DFT results

Q: What does GGA-PBEsol give for the (100) surface of PrCu2Si2 in I4/mmm (4.0 Å film)?
A: The work function is 3.9 eV.

Q: What does GGA-PBEsol give for a neutral vacancy on the O sublattice (site 3 of 5) in Lu2GeSiO7 in Cm (33-site supercell, all Δμ = 0 relative to the elemental phases)?
A: The formation enthalpy is 4.2 eV.

Task: estimate the MACE-MPA-0 (machine-learned potential) result for a neutral native Sc interstitial in Sc3Se in Pnma (supercell of 32 atoms, under selenium-rich conditions).
Answer: formation enthalpy 3.5 eV

Task: estimate the revTPSS result for MgAl2Te4 in C2.
Answer: calculated E_g 2.4 eV

Q: What does GGA-PBEsol give for the (010) surface plane of Au5Cu in Amm2 (5.7 Å thin film)?
A: The work function is 5.2 eV.

Q: What does GGA-PBEsol give for Ga substituting for Ni in PdNiGe in P4/nmm (25% Ga)?
A: The near-Fermi-level density of states (DOS, window half-width ≈ 0.4 eV) is 0.539 states/eV per atom.

Q: What does MS-PBEl give for a neutral N interstitial in TaNbN2 in P-3m1 (36-atom cell)?
A: The near-Fermi-level density of states (DOS, window half-width ≈ 0.4 eV) is 0.323 states/eV per atom.

Q: What does r²SCAN give for a neutral vacancy on the Pt sublattice in Y2PtSi3 in Fmmm (24-atom supercell)?
A: The near-Fermi-level density of states (DOS, window half-width ≈ 0.4 eV) is 0.347 states/eV per atom.

Task: estimate the HISS result for the (110) surface plane of TaNbCrFe in P4mm (6.5 Å thin film) (remark: doubtful: it includes the strain energy of another functional's geometry).
Answer: surface formation energy 2.1 J m⁻²

Q: What does r2SCAN+D3(BJ) give for ordered Ta0.75Nb0.25S2 in Imm2?
A: The crystal density is 6.423 g/cc, the average nearest-neighbor distance is 2.462 Å, the unit-cell edge length a is 3.321 Å, the unit-cell edge length b is 24.10 Å, the cell length c is 5.764 Å and the mean interatomic distance between tantalum and its 6 nearest neighbouring atoms is 2.466 Å.

Task: estimate the GGA-PBEsol result for a neutral Se vacancy (site 2 of 3) in CoCr2SSe3 in P1 (28-atom cell) (remark: doubtful).
Answer: mean outward NN displacement Δr around the defect 0.192 Å and maximum host-atom displacement 0.258 Å

Task: estimate the GGA-PBEsol result for the (110) surface plane of ZnGa4Al5 in P2/m (4.1 Å thin film).
Answer: surface formation energy 0.8 J m⁻²

Q: What does r²SCAN give for Bi substituting for Sb in La3Co3Sb in P63/m (1 in 4) (remark: doubtful: the cells may differ in a second way, such as a distortion that only some of them made, so their differences needn't come from the stated change)?
A: The unit-cell edge length a is 9.670 Å and the cell length c is 4.327 Å.

Q: What does r²SCAN give for the (10-10) surface plane of Sc6Sn2Si in P-62m (19.9 Å thin film)?
A: The work function is 3.6 eV.

As measured, MoSe2 (P63/mmc) has a band gap of 1.16 eV (2H, single crystal, 300 K, FTIR transmission).
Q: What does r2SCANh give for 2H-MoSe2?
A: The calculated largest spacing between adjacent energy levels near the Fermi level is 1.423 eV and the calculated electronic gap between occupied and empty levels is 1.423 eV.

Task: estimate the r²SCAN result for SnSi6Ge5 in P1 (remark: doubtful: it includes the strain energy of another functional's geometry).
Answer: SiGe–SnSi mixing energy (P21 endmembers as reference) 10.72 meV/atom

Q: What does GGA-PBEsol give for RaMg2S3 in Immm?
A: The CBM effective mass is 0.42 m_0.

Task: estimate the GAM result for Ni at the Al position (14-fold site) in Ru2PtAl3 in Cmmm (1 in every 12 substituted).
Answer: near-Fermi-level density of states (DOS, window half-width ≈ 0.4 eV) 0.483 states/eV per atom

Q: What does GGA-PBEsol give for the (001) surface plane of CrPd2Au6 in C2/m (6.1 Å thin film) (remark: not the ground state)?
A: The net spin moment is 0.4 μB/atom.

Task: estimate the GGA-PBEsol result for Ti2MoAu in Fm-3m.
Answer: near-Fermi-level density of states (DOS, window half-width ≈ 0.4 eV) 0.856 states/eV per atom

Task: estimate the vdW-DF-C09 result for Se at the Bi position (site 2 of 2) in rhombohedral BaBiO3 (1 in every 6 substituted) (remark: doubtful: it includes the strain energy of another functional's geometry).
Answer: substitution energy 1.9 eV

Task: estimate the GGA-PBEsol result for Cs6GaBAs4 in C2.
Answer: cell volume per atom 41 Å³ per atom

Task: estimate the r²SCAN result for the (11-20) surface plane of GeC in P-6m2 (8.0 Å thin film).
Answer: work function 4.9 eV

Q: What does GGA-PBEsol give for Co at the Si position in wurtz-stannite Cu2CdSiS4 (1 in every 4 substituted)?
A: The total spin moment m_s of the cell is 1 μ_B and the maximum local spin moment is 0.872 μ_B.

Q: What does HSE06 give for vanadium at the W position in WN2 in Fd-3m (x_V = 25%)?
A: The calculated electronic gap between occupied and empty levels is 0.000 eV.

Task: estimate the SevenNet-l3i5 (machine-learned potential) result for the (010) surface plane of Ga2GeO5 in Cmcm (9.8 Å thin film).
Answer: surface formation energy 0.9 J m⁻²

Task: estimate the r²SCAN result for Pd substituting for Au in NaAuGe in Imm2 (1 in 8).
Answer: unit-cell edge length a 4.413 Å, unit-cell edge length b 7.260 Å, cell length c 7.478 Å, mean distance between the dopant and its 3 nearest neighbours 2.502 Å and relative change in volume per atom -0.875 %

Task: estimate the LDA result for the (110) surface plane of MgNi2Al in P4/mmm (8.1 Å thin film).
Answer: work function 4.5 eV

Task: estimate the PET-OMat-S (machine-learned potential) result for the (100) surface plane of SrMg2PtSi in I4mm (11.0 Å thin film).
Answer: surface formation energy 0.9 J m⁻²

Q: What does HSE06 give for Si at the Sb position (site 3 of 4) in In5Ga2Sb7 in I-4m2 (1 in every 14 substituted) (remark: doubtful: the k-mesh, or the interpolation on it, may be too coarse)?
A: The substitution energy is 1.4 eV.

Task: estimate the GGA-PBEsol result for the (010) surface plane of Cs2AgNbS4 in Fddd (17.6 Å thin film).
Answer: conduction band minimum below the vacuum level 3.1 eV

Q: What does r2SCAN0 give for TiAuAl in F-43m?
A: The calculated largest spacing between adjacent energy levels near the Fermi level is 1.861 eV and the calculated electronic gap between occupied and empty levels is 1.861 eV.